DFT results

With PET-MAD-S 1.6 (machine-learned potential), we obtain for W$_{2}$N (ditungsten nitride) [P$\bar{3}$m1, trigonal] a volume of 12.2 Å³/atom.
Calculations on NiPdAs [P$\bar{6}$2m, hexagonal] with PBE yield a volume of 14.2 Å³/atom.
With PBEsol, we obtain for 3C-SiC [F-43m] (-3% biaxial strain in the (110) plane) a volume of 9.8 Å³/atom. Experimentally, unstrained SiC (F-43m) has a volume of 10.35 Å³/atom (diffraction).
With MACE-MPA-0 (machine-learned potential), we obtain for Cr$_{3}$P [I$\bar{4}$, tetragonal] ((001) plane strained biaxially by +1.5%) (remark: doubtful) a volume of 11.5 Å³/atom.
Calculations on Ga2S2Te [I41md] with r²SCAN+D3(BJ) yield a volume of 25.4 Å³/atom.
Calculations on FeTaS$_{2}$Te$_{2}$ [P$\bar{6}$m2, hexagonal] with LDA yield a volume of 19.2 Å³/atom.
Calculations on Pb$_{2}$NbTiO$_{6}$ [P4/mmm, tetragonal] with SevenNet-0 (machine-learned potential) yield a volume of 13.3 Å³/atom.
Calculations on Zr$_{3}$TiO$_{8}$ [C222, orthorhombic] ((100) plane strained biaxially by -2.25%) with rigid-ion Morse (force field) yield a volume of 13.2 Å³/atom.
With r²SCAN, we obtain for Al6P4SbAs [Cm] a volume of 22.2 Å³/atom.
Calculations on Hf$_{3}$Zr$_{3}$C$_{2}$N$_{2}$ [Pm, monoclinic] ((010) plane strained biaxially by +0.8%) with PET-OMAD-S (machine-learned potential) yield a volume of 14.6 Å³/atom.
With PET-OMAD-S (machine-learned potential), we obtain for SnCdSeTe [R3m, rhombohedral] a volume of 26.5 Å³/atom.
Calculations on HfTe$_{2}$ (hafnium ditelluride) [P$\bar{3}$m1, trigonal] with r²SCAN+rVV10 yield a volume of 30.9 Å³/atom.